Simulation summary

When CsCl-type LuHg (No. 221) is calculated with r2SCAN meta-GGA, the volume is 23.7 Å³/atom. In the lab, it shows a volume of 23.46 Å³/atom (diffraction). When Ti3GaB2 (No. 47) is calculated with r2SCAN meta-GGA, the volume is 12.2 Å³/atom. We ran r2SCAN+rVV10 on PtZrSe2S2 (R-3m) and found that its energy above competing phases is 9 meV/atom. We ran r2SCAN+D4 on C8N4S8 (No. 2) and found that its density is 2.06 g/cm³ and its energy above competing phases is 262 meV/atom. When ordered K2.5Na0.5P (No. 187) (gap: G0W0, wavelength: 589, thickness: 500) is calculated with G0W0@r2SCAN, the computed band gap by G0W0 to which the spectrum is moved is 1.01 eV. We ran r2SCAN+U+rVV10 on CoRuBr6 (No. 5) and found that its density is 4.98 g/cm³ and its energy above competing phases is -8 meV/atom. We ran r2SCAN meta-GGA on V5AlB2 (No. 140) and found that its density is 5.45 g/cm³, its cohesive energy is 5.41 eV/atom and its states at Fermi level is 0.47 per eV per atom. We ran DFT (PBE) on L12 Mn3Rh (Pm-3m) and found that its density is 8.87 g/cm³, its energy above competing phases is 33 meV/atom, its cohesive energy is 4.46 eV/atom and its states at Fermi level is 0.83 per eV per atom. We ran r2SCAN meta-GGA on Li2MgTa2O7 (No. 2) and found that its bulk modulus is 104 GPa. When spinel MgSc2Se4 (No. 227) is calculated with r2SCAN meta-GGA, the volume is 24.9 Å³/atom. When ThTe2Se (Cmcm) is calculated with HSEsol, the energy of formation is -1.23 eV/atom. We ran r2SCAN, of the electrons alone, at long wavelengths on MgH2F4 (P21/c) and found that its refractive index is 1.375 and its birefringence is 0.067.